DFT results

DFT-HSE06 run on ScLa2Ge2 (space group P4/mbm, #127), (100) slab, 11.2 Å thin film (remark: doubtful: the smearing may have much effect on the result) finished: work function = 2.38 eV
DFT-HSE06 run on NiSbO2 (space group C2221), (001) surface, 9.8 Å film finished: ionization potential = 5.30 eV
DFT-r2SCAN run on Mo8Ta3 (space group C2/m, #12), (100) slab, 11.3 Å thin film finished: work function = 3.64 eV
r²SCAN+SOC run on HfNb7C6Si2 (space group P3m1), P substituting for C (site 2 of 6), 16.7% P finished: density of states within about 0.4 eV of the Fermi level = 0.403 states/eV per atom
MACE-MPA-0 (machine-learned potential) run on Ni8Co2MnFe (space group P-31m, #162) finished: bulk modulus = 181 GPa
optB88-vdW run on ordered Ta0.625Nb0.375N (space group Amm2, #38) (remark: doubtful: it includes the strain energy of another functional's geometry) finished: energy of mixing from NbN and TaN in the P63/mmc structure = -3.053 meV/atom
r²SCAN+SOC run on MoV8 (space group I4/mmm, #139), (100) slab, 4.5 Å thin film finished: density of states within about 0.2 eV of the Fermi level = 0.887 states/eV per atom
DFT-PBEsol run on CoC4N2H4Cl2, neutral nitrogen on the carbon site in a sheet, 26-atom supercell, referenced to the pure elements (remark: doubtful) finished: formation energy = 0.87 eV
DFT-r2SCAN run on In2CuCa (space group Cmcm, #63) finished: volume = 22.1 Å³ per atom [lab value: volume 22.09 Å³/atom (diffraction)]
MACE-MPA-0+D3(BJ) (machine-learned potential) run on Ga2GeO5 (space group Cmcm, #63) finished: formation energy = -1.97 eV per atom
vdW-DF2 run on Sc4Y2AsS5 (space group P1, #1) (remark: doubtful: it includes the strain energy of another functional's geometry) finished: energy of mixing from Sc6AsS5 and Y6AsS5 in the C2/m structure = 15.07 meV/atom
RS-DDH+SOC run on ZnBa2O3 (space group C2/c, #15), palladium at the zinc position, on 1 of 4 sublattice sites finished: calculated widest gap near the Fermi level = 3.462 eV, calculated gap between filled and empty levels = 3.462 eV
DFT-HSE06 run on ScSeCl, neutral vacancy on the selenium sublattice in a sheet, supercell of 36 atoms (remark: doubtful) finished: net spin moment of the cell = 0.000 μB
DFT-PBEsol run on Al2Pt3Sr (space group P6/mmm, #191), silicon at the aluminum position, with 25% silicon (remark: doubtful) finished: density of states within about 0.4 eV of the Fermi level = 0.312 states/eV per atom
DFT-HSE06 run on SnPdY (space group P31m, #157), neutral tin on the palladium site (next to 3 Sn and 6 Y), supercell of 27 atoms finished: density of states within about 0.4 eV of the Fermi level = 0.296 states/eV per atom
r²SCAN+D3(BJ)-ATM run on AgAuCa6 (space group I4/mmm, #139), (100) slab, 13.0 Å thin film finished: density of states within about 0.2 eV of the Fermi level = 0.873 states/eV per atom
TM run on AlAg7 (space group Fm-3m, #225), neutral vacancy on the aluminum sublattice, aluminum-rich, 32 atoms/cell (remark: doubtful: it includes the strain energy of another functional's geometry) finished: formation energy = 1.62 eV
DFT-r2SCAN run on Ag4LaMg5 (space group P4/mmm, #123), neutral silver self-interstitial, supercell of 40 atoms finished: density of states within about 0.4 eV of the Fermi level = 0.376 states/eV per atom
r²SCAN+SOC run on Heusler AlPd2Sc (space group Fm-3m, #225), (110) slab, 4.5 Å thin film finished: work function = 3.68 eV
DFT-r2SCAN run on Ni3Ta, (0001) surface slab, around 13 angstroms thick, outermost nickel swapped out for copper finished: work function = 4.65 eV
rev-vdW-DF2 run on Mo4W5Ta (space group P4/mmm, #123), (110) slab, 4.5 Å thin film finished: work function = 4.88 eV
WC run on ZrTi3Pt4Pd8 (space group I4/mmm) (remark: doubtful: the average over energy may be far from the value at the Fermi level itself, and can even change the other way) finished: density of states within about 0.4 eV of the Fermi level = 0.638 states/eV per atom
DFT-PBEsol run on RuNbN (space group P4/nmm, #129) finished: density of states within about 0.4 eV of the Fermi level = 0.680 states/eV per atom, shear modulus (Hill average) = 156.6 GPa, Young's modulus (Hill average) = 401.6 GPa, elastic constant C11 = 513.0 GPa, elastic constant C12 = 272.9 GPa, elastic constant C13 = 191.7 GPa
r²SCAN+D3(BJ) run on GeSi7 (space group R-3m), under +0.8% of biaxial strain in the (0001) plane ({111} on the underlying cubic axes) finished: density of states within about 0.4 eV of the Fermi level = 0.448 states/eV per atom